crystal; symmetry; case; theory; remark; highest optical phonon frequency at Γ [cm^-1]; lab value
ZnS; P3m1; ε_biax = +2% in the (11-20) plane, all other strains zero; r2SCAN; without LO-TO splitting; 326; unstrained ZnS (F-43m): highest zone-centre phonon 276.9 cm⁻¹ (inelastic neutron scattering at room temperature)
ordered Mg0.25Cd0.5Zn0.25Te; R3m; -; PBEsol; without LO-TO splitting; 266; -
NbTe2Br2; P-1; -; rev-vdW-DF2; without LO-TO splitting; 260; -
ZrSiNbN3; P3m1; -; HSE06; without LO-TO splitting; 748; -
AsSeCl; C2/m; at 3 GPa; PET-MAD-S 1.6+D3(BJ) (machine-learned potential); without LO-TO splitting; 285; -
Co3PtN; Pm-3m; -; MACE-MPA-0 (machine-learned potential); without LO-TO splitting; 414; -
InAl5AsSb5; P3m1; at 1.5 GPa; PET-OMat-S+D3(BJ) (machine-learned potential); without LO-TO splitting; 370; -
ordered ZnSiP0.5Sb1.5; C2; -; HSE06; without LO-TO splitting; 443; -
Mg6GeO8; Fm-3m; at 3 GPa; r2SCAN; without LO-TO splitting; 639; -
Hg3ZnSe4; R3m; -1% biaxial strain in the (11-20) plane; r2SCAN; without LO-TO splitting; 218; -
cubic perovskite CsCdCl3; -; ε_biax = +3% in the (001) plane; BLYP; without LO-TO splitting; 211; -
ordered Sc0.6Al0.4N; R-3m; ε_biax = +3% in the (0001) plane; HSE06; without LO-TO splitting; 735; -
Na3In3SeS5; P31m; at 1 GPa; HSE06; without LO-TO splitting; 289; -
MoRu2Ni2; I4mm; strained +3% in shear between [001] and [110]; PBEsol; without LO-TO splitting; 259; -
CuInSnTe4; I-4; -; MACE-MPA-0 (machine-learned potential); without LO-TO splitting; 173; -
InAl2P2Sb; I-4m2; at 4 GPa; PBEsol; without LO-TO splitting; 424; -
MnFeNiGa; F-43m; at 5 GPa; r2SCAN; without LO-TO splitting; 283; -
MgZn2SeTe2; Imm2; +4.5% shear strain between [100] and [010]; r2SCAN; without LO-TO splitting; 272; -
SrZnTeO5; C2/c; -; HISS; without LO-TO splitting; 868; -
HfOS; P4/nmm; -; PBEsol; without LO-TO splitting; 595; -
ordered Cd0.8Hg0.2S0.2Te0.8; R3m; -; r2SCAN; without LO-TO splitting; 265; -
CsBr2; C2/m; -; HSE06; without LO-TO splitting; 244; -
TiNiCuIn; F-43m; -; HSEsol; without LO-TO splitting; 238; -
α-cristobalite SiO2; -; ε_biax = +1% in the (100) plane; r2SCAN; without LO-TO splitting; 1211; unstrained SiO2 (P41212): highest zone-centre phonon 1196 cm⁻¹ (powder, infrared spectroscopy)